DFT results

| compound | space group | system | theory | remark | result | observed |
|---|---|---|---|---|---|---|
| MoTe₄W | #160 | - | TASK | - | theoretical Eg (direct) 1.019 eV | - |
| Al₂LiLu₃ | #123 | - | GGA-PBEsol | - | lowest zone-centre optic mode frequency (negative when imaginary) 62.77 cm^-1 | - |
| BiF₃Fr₂H₃Rb | #42 | - | N12 | - | harmonic mean of the directional hole effective masses 1.099 m0 | - |
| Ti5Ga | Cmmm | +2% uniaxial strain along [001] | r²SCAN | - | volume per atom 16.6 Å3/atom | - |
| Cu2GaFeTe4 | I-4 | - | MACE-MPA-0 (machine-learned potential) | - | C44 27.75 GPa; Poisson's ratio (Voigt–Reuss–Hill average) 0.319; speed of sound (longitudinal, polycrystalline) 3.689 km/s; aggregate shear-wave velocity VS 1.903 km/s; Debye temperature derived from elastic moduli 209.7 K | - |
| AgCu₂NaSe₂ | #164 | - | GGA-PBEsol | - | C33 48.99 GPa; C44 13.87 GPa; Poisson's ratio (Voigt–Reuss–Hill average) 0.361; speed of sound (longitudinal, polycrystalline) 3.446 km/s; aggregate shear-wave velocity VS 1.607 km/s; Debye temperature derived from elastic moduli 204.4 K | - |
| BiBr₃Sr₃ | #221 | - | HSE | - | electron effective mass 0.33 m0 | - |
| AgCaCuY | #216 | - | r²SCAN | - | E_form -0.19 eV per atom | - |
| Fr3CsPt2H4 | Amm2 | +3% biaxial strain in the (100) plane, other dimensions held | HISS | - | lowest zone-centre optic mode frequency (negative when imaginary) 15.76 cm^-1 | - |
| Al₃InSb₄ | #38 | - | BEEF-vdW | - | volume per atom 32.1 Å3/atom | - |
| CuIn₃Sb₂Te₂ | #115 | - | r²SCAN+SOC | doubtful: it includes the strain energy of another functional's geometry | E_form -0.29 eV per atom | - |
| calcium thioaluminate | #166 | strained +4.5% in shear between [11̄00] and [0001] | HSE06+D3 | - | theoretical energy gap 2.77 eV | unstrained CaAl2S4 (Fddd): band gap = 4.83 eV (single crystal, 13 K, optical absorption) |